formula, symmetry, case, method, remark, volume [Å³ per atom], lab value
YIn2AlN4, I-4m2, -, PBEsol, -, 12.1, -
double perovskite Ca2TiSiO6, -, -, MACE-MPA-0+D3(BJ) (machine-learned potential), -, 10.2, volume 10.17 Å³/atom (diffraction)
Ta2NbN3, P-62m, biaxially strained by -1% in the (0001) plane, PBEsol, -, 10.5, -
SrHCl (strontium hydride chloride), P63/mmc, -, PBEsol, -, 19.3, SrHCl (P4/nmm): volume 19.50 Å³/atom (diffraction)
CoPdSi4, R-3m, uniaxial [0001] strain of -2%, PET-MAD-S 1.6 (machine-learned potential), -, 14.1, -
InGa5P6, P3m1, -, r2SCAN, -, 21.1, -
ZrSn4S8Se2, P3m1, biaxially strained by +1% in the (0001) plane, PBE+D3(BJ), -, 23.3, -
InBr (indium monobromide), Cmcm, -, MACE-MPA-0 (machine-learned potential), -, 34.8, volume 32.67 Å³/atom (diffraction)
Ti3V2N5, Immm, uniaxial [100] strain of -1.5%, GFN1-xTB (tight binding), -, 8.3, -
Li6SbAsO8, P2, -, SevenNet-l3i5 (machine-learned potential), -, 9.3, -
ordered AlP0.5As0.5, R3m, biaxially strained by +2.4% in the (0001) plane, PBEsol, -, 22.4, -
WN (tungsten mononitride), P63/mmc, biaxially strained by -4.5% in the (0001) plane, PBE, -, 9.6, unstrained WN (P-6m2): volume 10.23 Å³/atom (diffraction)
K4ZnHgCl8, Pm, -, PBEsol, -, 29.5, -
SnCO4, I-4, -2.4% biaxial strain in the (001) plane, PET-OMAD-S (machine-learned potential), -, 12.3, -
alpha-trisilicon tetranitride, P31c, -, SevenNet-0 (machine-learned potential), -, 10.7, volume 10.49 Å³/atom (diffraction)
CrFeZn2, P4/mmm, -, PET-OMat-S (machine-learned potential), not the ground state, 13.5, -
Pb3SSe2, C2/m, biaxially strained by +3.6% in the (001) plane, r2SCAN+rVV10, -, 28.9, -
ordered Zr0.25Ti0.75O2, C222, biaxially strained by +1.5% in the (010) plane, PET-OMat-S (machine-learned potential), -, 12.6, -
Sc3TiN4, Pm-3m, -, r2SCAN, -, 10.8, -
SrMgB8, Pmn21, -, MACE-MPA-0 (machine-learned potential), -, 10.0, -
TlAlO2, Fd-3m, -, PET-MAD-S 1.6 (machine-learned potential), -, 16.0, TlAlO2 (R-3m): volume 14.90 Å³/atom (diffraction)
TiTaGeSi3, C2, -2.4% biaxial strain in the (100) plane, PET-OMAD-S (machine-learned potential), -, 13.9, -
ordered Zn0.75Cd0.25Te, P-43m, -, Stillinger-Weber (force field), -, 29.7, -
ordered W0.5Mo0.5O3, P21/m, "P21/m-ordered, unlike-pair fraction 33%", rev-vdW-DF2, -, 12.7, -